DFT results

NiS (space group Fm-3m, cubic) by PBEsol -> bulk modulus 158 GPa; vs experiment: NiS (NiAs type, P63/mmc): bulk modulus = 156 GPa (isothermal, powder XRD)
HfZrSi2O8 (space group I-4m2, tetragonal) by PBE -> bulk modulus 209 GPa
Mn3Fe5 (space group Im-3m) by PET-OMat-S (machine-learned potential) -> bulk modulus 210 GPa
γ-GeTe by rVV10 -> bulk modulus 28 GPa; vs experiment: GeTe (R3m): bulk modulus = 36.7 GPa (resonant ultrasound spectroscopy at room temperature)